| compound | symmetry | system | method | remark | result | measured |
|---|---|---|---|---|---|---|
| BeO | P42/mnm | under 5 GPa | PET-OMat-S (machine-learned potential) | - | volume per atom 7.2 Å³ per atom | BeO (P42/mnm) at ambient pressure: volume 6.97 Å³/atom (diffraction) |
| Ta8Si3Ge | P422 | - | HSE06 | - | bulk modulus K 230 GPa | - |
| ScAlN2 | R-3m | under uniaxial strain of -1.6% in the [11-20] direction | PET-OMAD-S (machine-learned potential) | - | average lattice thermal conductivity at 300 K 25.69 W m-1 K-1; lattice thermal conductivity perpendicular to the c axis at 300 K 26.29 W m-1 K-1; lattice contribution to the c-axis thermal conductivity at 300 K 24.48 W m-1 K-1; κl,avg (300 K, no isotope scattering) 25.69 W m-1 K-1 | - |
| WGe2 | P6222 | - | r²SCAN | - | theoretical density 12.09 g/cm³; average nearest-neighbor distance ⟨dNN⟩ 2.649 Å; cell length a 4.809 Å; c-axis length 6.772 Å; average distance from Ge to its 10 nearest neighbors 2.726 Å | WGe2 (MoSi2 type, I4/mmm): density 12.1 g/cm³ (X-ray density, Ge-rich limit of homogeneity range, X-ray powder diffraction) |
| TiVGe | P-62m | - | PBEsol+SOC | - | total magnetic moment per atom 0.23 μB/atom | - |
| MoCuAl4 | R-3m | - | PBEsol | - | bulk modulus K 109 GPa | - |
| Ag2SiS3 | Cmc21 | - | MACE-MPA-0 (machine-learned potential) | - | volume per atom 22.1 Å³ per atom | - |
| SrCaMg4In2Sn2 | Amm2 | - | r²SCAN | - | calculated energy gap 0.00 eV | - |
| Ag3AuAl | Cm | - | PET-OMAD-S (machine-learned potential) | - | bulk modulus K 116 GPa | - |
| In4Bi3SbS12 | Pm | - | r²SCAN | doubtful | harmonic mean of the directional hole effective masses 1.357 mₑ | - |
| TaMoS3Te | P3m1 | -1% (0001) biaxial strain | HSE06+D3(BJ) | - | volume per atom 18.6 Å³ per atom | - |
| Zr4P3N | Pm-3m | - | PBEsol | - | density of states within about 0.4 eV of the Fermi energy 0.427 states/eV per atom; GH 84.71 GPa; VRH-averaged elastic modulus E 216.3 GPa; ω_max(Γ) of the simulation cell 401.1 cm⁻¹; Voigt-Reuss-Hill Poisson ratio ν_VRH 0.277; polycrystalline P-wave velocity 6.810 km/s | - |
| HfZrCS | R3m | - | GAM | - | heat of formation -0.79 eV atom⁻¹ | - |
| RuNi4 | R-3m | - | r²SCAN+rVV10 | - | volume per atom 11.2 Å³ per atom | - |
| ZnAl2Te4 | P-42m | - | PBEsol | - | minimum optical phonon frequency ω_min at the Γ point (imaginary modes negative) 57.59 cm⁻¹; average ε∞ 8.771; polarization-averaged long-wavelength refractive index 2.962; extraordinary minus ordinary refractive index 0.015 | - |
| CaGaAlSe4 | Cmcm | - | HSE06 | - | volume per atom 26.5 Å³ per atom | - |
| BeZn3S2Se2 | Cmm2 | +0.5% (001) biaxial strain | r²SCAN | without LO-TO splitting | highest optical phonon frequency at Γ 466 cm⁻¹ | - |
| BeZnTe2 | Pmn21 | under uniaxial strain of -2.4% in the [001] direction | r²SCAN | - | E(ε) − E(0) 2.689 meV/atom; longitudinal stress in uniaxial tension (+) or compression (−) -1.377 GPa | - |
| NaH2SI | Pmma | - | mBEEF | doubtful | harmonic mean of the directional hole effective masses 1.360 mₑ | - |
| Sc2AlGaN4 | R3m | - | r²SCAN | - | harmonic mean of the directional hole effective masses 0.681 mₑ | - |
| CuAl3P2Se2 | P-4m2 | - | HLE17 | - | electron band mass 0.50 mₑ | - |
| LiScAuTl | F-43m | - | PET-OMat-S (machine-learned potential) | - | bulk modulus K 76 GPa | - |
| Cd2Be2S3Se | R3m | - | PET-OMat-S+D3(BJ) (machine-learned potential) | - | volume per atom 19.9 Å³ per atom | - |
| Ta3CN2 | Ima2 | - | HSE06 | - | density of states within about 0.4 eV of the Fermi energy 0.162 states/eV per atom | - |